Simulation summary

Q: What does PBEsol give for GeSi5N8 (Pm, #6)?
A: The calculated band gap is 3.9 eV.

Task: estimate the PBEsol result for ferroelectric orthorhombic ZrO2.
Answer: calculated band gap 3.8 eV
In the lab, ZrO2 (P21/c) shows a band gap of 5.5 eV.